{"compound": "InB3Sb4", "space_group": "R3m", "method": "HSE03", "computed electronic band gap [eV]": 0.0}
{"compound": "ZnO (zinc monoxide)", "lab value": "band gap = 3.2 eV (bulk)", "method": "HSE06@PBE", "computed electronic band gap [eV]": 2.6}
{"compound": "ZnGeO2", "space_group": "P4/nmm", "method": "HSE06@PBE", "computed electronic band gap [eV]": 2.5}
{"compound": "Al4C2Ge", "space_group": "R3m", "method": "LAK", "computed electronic band gap [eV]": 0.0}
{"compound": "CaCdZn2O4", "space_group": "Amm2", "system": "+1.5% biaxial strain parallel to (010)", "method": "GW (G0W0 from PBE)", "computed electronic band gap [eV]": 1.6}
{"compound": "CrMnPGe", "space_group": "Cm", "system": "-1% uniaxial strain along [100]", "method": "LAK", "remark": "doubtful", "computed electronic band gap [eV]": 0.0}
{"compound": "inverse Heusler Mn2CoAl", "space_group": "F-43m", "system": "on the lattice of Mn2CoSi", "method": "DFT-LDA", "remark": "doubtful: so small a gap may close between the k-points", "computed electronic band gap [eV]": 0.0}
{"compound": "ordered In0.25Ga0.75N", "space_group": "P6_3mc", "lab value": "In0.25Ga0.75N (alloy, P63mc): band gap = 2.55 eV (film, 105 nm, 295 K, optical transmission)", "method": "PBE0@PBE", "computed electronic band gap [eV]": 2.9}
{"compound": "rhombohedral barium metatitanate", "system": "shear strain of +3% between the [0001] and [11-20] directions", "lab value": "unstrained BaTiO3 (tetragonal, P4mm): band gap = 3.3 eV", "method": "PBEsol0", "computed electronic band gap [eV]": 4.5}
{"compound": "ZrO2", "space_group": "Pca21", "system": "-3% uniaxial strain along [010]", "lab value": "unstrained ZrO2 (phase not stated): band gap = 5.8 eV (indirect)", "method": "revTPSS", "computed electronic band gap [eV]": 3.9}
{"compound": "ordered In0.5GaAl0.5O3", "space_group": "R3", "method": "r²SCAN", "computed electronic band gap [eV]": 3.1}
{"compound": "TiNb3Al2C2", "space_group": "P-3m1", "system": "-1% biaxial strain in the (0001) plane", "method": "optB88-vdW", "computed electronic band gap [eV]": 0.0}
{"compound": "PbHgS2", "space_group": "P3m1", "method": "HSE06@PBE", "computed electronic band gap [eV]": 1.3}
{"compound": "W2MoSi6", "space_group": "C222", "system": "[100] axis strained uniaxially by +1.5%", "method": "SCAN", "remark": "doubtful: the gap is so narrow that the bands may be crossed or inverted", "computed electronic band gap [eV]": 0.1}
{"compound": "ZnSe2 (zinc diselenide)", "space_group": "P6_3/mmc", "method": "revPBE+D3(BJ)", "computed electronic band gap [eV]": 0.0}
{"compound": "AlGa2P3", "space_group": "P3m1", "system": "at the lattice parameters of AlGa2As3", "method": "r²SCAN", "computed electronic band gap [eV]": 1.6}
{"compound": "TeI2 (tellurium(II) iodide)", "space_group": "P4_2/mnm", "method": "DFT-LDA", "computed electronic band gap [eV]": 0.4}
{"compound": "Fe7Pt8Ni", "space_group": "Cmmm", "system": "-2% biaxial strain parallel to (001)", "method": "GGA-PBEsol", "computed electronic band gap [eV]": 0.0}
{"compound": "ordered InGa0.5Al0.5Se3", "space_group": "P-6m2", "system": "at 1.5 gigapascals", "method": "HSE03", "remark": "doubtful: the step to a band edge, which was taken from another method's bands, may not hold here", "computed electronic band gap [eV]": 0.0}
{"compound": "Cd2PI", "space_group": "R3m", "system": "(0001) biaxial strain, ε_∥ = +1.5%, ε_⊥ = 0", "method": "GGA-PBEsol", "remark": "doubtful: the gap is so narrow that the bands may be crossed or inverted", "computed electronic band gap [eV]": 0.1}
{"compound": "ordered Rb0.75Cs0.25Cl0.75I0.25", "space_group": "Pm-3m", "system": "uniaxial strain ∥ [110]: +2%, transverse dimensions constant", "method": "HSE06@PBE", "computed electronic band gap [eV]": 5.3}
{"compound": "Pb2NbTiO6", "space_group": "P4/mmm", "method": "revTPSS", "computed electronic band gap [eV]": 0.0}
{"compound": "GaAl2P3", "space_group": "Cm", "method": "GGA-PBE", "computed electronic band gap [eV]": 1.7}
{"compound": "ordered Mg0.75Zn0.25O", "space_group": "C2/m", "system": "+1.5% biaxial strain parallel to (001)", "method": "mBJ", "computed electronic band gap [eV]": 4.7}